DFT results

Calculations on cubic Fe₂MnNi in Fm-3m, no. 225 with r2SCAN yield a volume of 12 Å³/atom.
Calculations on monoclinic TaWV₂C₄ in C2/m, no. 12 with LDA (remark: doubtful: the average over energy may be far from the value at the Fermi level itself, and can even change the other way) yield an electronic density of states near the Fermi level (within about 0.2 eV) of 0.447 states/eV per atom.
Calculations on triclinic Ca₂CrN₃ in P-1, no. 2 with PBEsol yield a formation energy per atom of -1.1 eV/atom.
With MACE-MPA-0 (machine-learned potential), we obtain for Sc4SnPTe2 in P2/m (remark: without LO-TO splitting) a highest optical phonon frequency at Γ of 273 1/cm.
With rev-vdW-DF2, we obtain for trigonal MoTi₂SSe₅ in P3m1, no. 156 an electronic density of states near the Fermi level (within about 0.2 eV) of 0.351 states/eV per atom.
Measurements on BiCrO3 (C2/c) find a saturation moment per atom of 0.01 μB (in a saturating field, approximate weak net moment of antiferromagnet, below 120 K). Calculations on BiCrO3 in R3c with LAK (remark: not the ground state) yield a net spin moment of 0.6 μB per atom.
Calculations on orthorhombic IrOBr in Pmmn, no. 59 with r2SCAN+rVV10 yield a computed lowest direct bandgap of 0.646 eV.
With PET-OMat-S (machine-learned potential), we obtain for cubic SiN₂ in Pa-3, no. 205 (uniaxial strain ε = -1.2% along [001]) a volume of 7 Å³/atom.
With PBEsol, we obtain for monoclinic Hg₂Ge₂SeO in P2₁/m, no. 11 an absorption edge at α = 10 μm⁻¹ of 0.936 eV, a reflectance at 589 nm of 56.14 %, a real part of the complex refractive index at 589 nm of 3.494, a k at 589 nm of 3.416, a real part of the complex refractive index at 193 nm of 1.216 and a k at 193 nm of 1.659.
Calculations on NaGaCl3Br in Cc with PBEsol yield a volume of 30 Å³/atom.
With HSE06, we obtain for MgAl2SiO6 in R3 a formation energy per atom of -3.0 eV/atom.
Calculations on tetragonal FeCo₅Mg₂ in I4/mmm, no. 139 with LDA yield a volume of 12 Å³/atom.
With r2SCAN+rVV10, we obtain for monoclinic Ge₂BiSe₃ in C2/m, no. 12 an electron band mass of 0.26 m0.
Calculations on rhombohedral B₅PAs₃Sb in R3m, no. 160 with GFN1-xTB (tight binding) yield a hole effective mass (harmonic mean over directions) of 0.234 m0.
Calculations on rhombohedral CsLuCl₂Br₂ in R3m, no. 160 (pressure: 0.5 GPa) with SevenNet-l3i5 (machine-learned potential) yield a volume of 34 Å³/atom.
In experiments on unstrained LiH4PCO3 (P21/c), the volume is 9.95 Å³/atom (85 K, diffraction). Calculations on LiH4PCO3 in P21/c (+1.2% uniaxial strain along [010]) with rVV10 yield a volume of 10 Å³/atom.
Calculations on monoclinic ordered LaInSe₀.₅S₂.₅ in Cm, no. 8 with HSE06+D3 yield a computed lowest direct bandgap of 1.274 eV.
Calculations on Hf2MoWO10 in Pm (+1% biaxial strain in the (001) plane) with PBEsol (remark: doubtful) yield an electron band mass of 0.84 m0.
With SevenNet-0 (machine-learned potential), we obtain for tetragonal Ba₂TiSnS₆ in P4mm, no. 99 ((001) plane strained biaxially by -2.4%) a strain energy of 8.419 meV/atom and a mean in-plane normal stress in the tension-positive convention of -2.134 GPa.
With PBEsol+SOC, we obtain for tetragonal FeNi₅Al in P4/mmm, no. 123 (remark: not the ground state) a computed band gap of 0.0 eV.
With PBEsol, we obtain for trigonal NbTaSi₃C₅ in P3m1, no. 156 a density of 5.907 g/cm3, an avg. NN distance rNN of 1.947 Å, a unit cell dimension a of 3.168 Å, a unit-cell edge length c of 13.53 Å and an average distance from the Ta site to its 4 nearest neighbors of 2.057 Å.
Calculations on tetragonal RuCu₃Al₄ in P4/mmm, no. 123 with HSE06 yield a computed band gap of 0.0 eV.
With PBEsol, we obtain for rhombohedral RhFeNi₂O₆ in R3, no. 146 (R3-ordered, unlike-pair fraction 100%) (remark: doubtful) a volume of 9 Å³/atom.
Experiment gives C18H10Cl2O2S2 (P-1) at ambient pressure an optical gap of 2.08 eV (295 K, optical spectroscopy). Calculations on triclinic C₁₈H₁₀Cl₂O₂S₂ in P-1, no. 2 (pressure: 4 GPa) with LDA yield a computed band gap of 1.1 eV.
With PET-OMat-S (machine-learned potential), we obtain for Rh4Fe in R-3m (at 12 GPa) a volume of 13 Å³/atom.
With PET-OMAD-S (machine-learned potential), we obtain for Nb3TiC2Sn2 in P3m1 a lowest zone-centre optic mode frequency (negative when imaginary) of 72.51 1/cm.
With r2SCAN, we obtain for rhombohedral CdIrF₆ in R-3, no. 148 a volume of 14 Å³/atom.
Experimentally, MnCoGe (Pnma) has a net moment of 1.38 μB/atom. Calculations on TiNiSi-type MnCoGe with N12 yield a net spin moment of 1.2 μB per atom.
Calculations on cubic LiTaRhTl in F-43m, no. 216 with sX-LDA yield a volume of 15 Å³/atom.
Calculations on triclinic C₆H₆N₄O₂ in P-1, no. 2 (+3% (001) biaxial strain, out-of-plane dimension fixed) with r2SCAN+D3(BJ) (remark: doubtful) yield an electron band mass of 2.87 m0.
Calculations on monoclinic ordered PbTe₀.₅S₀.₂₅Se₀.₂₅ in Cm, no. 8 with r2SCAN (remark: doubtful: it relaxed to a cell whose proportions differ from the given one's by over 8%) yield a volume of 38 Å³/atom.
Calculations on tetragonal BeCd₃S₄ in I-42m, no. 121 with HSE06 yield a formation energy per atom of -0.8 eV/atom.